Simulation summary

Task: estimate the PBEsol result for NbMnC [Pnc2] (+2.4% uniaxial strain along [001]).
Answer: volume per atom 11.7 Å^3/atom

When InCu2La (Fm-3m) is measured, the volume is 20.14 Å³/atom (diffraction).
Task: estimate the PET-OMat-S (machine-learned potential) result for L21 InCu2La.
Answer: volume per atom 20.3 Å^3/atom

Task: estimate the r2SCAN result for cubic Li3SbS4 [P-43m].
Answer: volume per atom 29.0 Å^3/atom

Task: estimate the PBEsol result for monoclinic Al3GaSc4N8 [Pm] (-2% uniaxial strain along [100]).
Answer: volume per atom 9.9 Å^3/atom

In experiments on unstrained GaP (F-43m), the volume is 20.24 Å³/atom (diffraction).
Q: What does GFN1-xTB (tight binding) give for GaP (+0.8% biaxial strain in the (001) plane)?
A: The volume per atom is 22.7 Å^3/atom.

Experimentally, unstrained BaMo6S8 (R-3) has a volume of 19.54 Å³/atom (177 K, diffraction).
Task: estimate the PBEsol result for BaMo6S8 [R-3] (-0.8% biaxial strain in the (0001) plane).
Answer: volume per atom 18.7 Å^3/atom

As measured, unstrained WO3 (P21/c) has a volume of 13.22 Å³/atom (diffraction).
Task: estimate the PBEsol result for ReO3-type WO3 (+2.4% uniaxial strain along [111]).
Answer: volume per atom 13.9 Å^3/atom

Q: What does r2SCAN give for orthorhombic Nb2GaLiO6 [Pmm2] (at 8 GPa)?
A: The volume per atom is 11.0 Å^3/atom.

Task: estimate the r2SCAN result for tetragonal ordered Hf0.25Ti0.75O2 [I4/mmm].
Answer: volume per atom 9.6 Å^3/atom

Q: What does optB88-vdW give for hexagonal Ge2Sb2Te5 [P-3m1] (-1% uniaxial strain along [11-20])?
A: The volume per atom is 31.7 Å^3/atom.

Q: What does r2SCAN give for GaAl2As2Sb [P3m1]?
A: The volume per atom is 25.0 Å^3/atom.

Q: What does rVV10 give for MoReTe4 [P-6m2]?
A: The volume per atom is 26.8 Å^3/atom.

Q: What does PBEsol give for monoclinic Cd4S2TeSe [Pm] (Pm order with 46% unlike pairs)?
A: The volume per atom is 27.8 Å^3/atom.

Task: estimate the PBEsol result for orthorhombic Hg2CoHf3Y3 [Amm2] (-0.8% uniaxial strain along [010]).
Answer: volume per atom 22.6 Å^3/atom

Task: estimate the PBEsol result for hexagonal ordered Ir2Si0.5Ge0.5 [P-6m2].
Answer: volume per atom 13.9 Å^3/atom

Task: estimate the PET-OMat-S+D3(BJ) (machine-learned potential) result for monoclinic ZnSnO2 [Pm] (at 16 GPa).
Answer: volume per atom 12.4 Å^3/atom

Q: What does PBE give for orthorhombic Sn2Rh3V2As [Pbam]?
A: The volume per atom is 16.0 Å^3/atom.

Q: What does PBE give for orthorhombic Ru2CaBaO6 [Imm2]?
A: The volume per atom is 12.6 Å^3/atom.

Task: estimate the LAK result for vacancy-ordered double perovskite SnRb2Br6 (at 1 GPa).
Answer: volume per atom 32.5 Å^3/atom

Task: estimate the SevenNet-0 (machine-learned potential) result for orthorhombic CuSn2O3 [Cmm2].
Answer: volume per atom 17.9 Å^3/atom

Q: What does SevenNet-0 (machine-learned potential) give for monoclinic Pb2SiN4 [Cc]?
A: The volume per atom is 14.2 Å^3/atom.

Task: estimate the PBE result for tetragonal Ti2SrBaO6 [P4mm].
Answer: volume per atom 12.9 Å^3/atom

Task: estimate the r²SCAN+rVV10 result for KRe2S6 [Fd-3m].
Answer: volume per atom 25.2 Å^3/atom

Q: What does PBEsol give for TiAuCu2 [P4/mmm] (-3% biaxial strain in the (001) plane)?
A: The volume per atom is 13.9 Å^3/atom.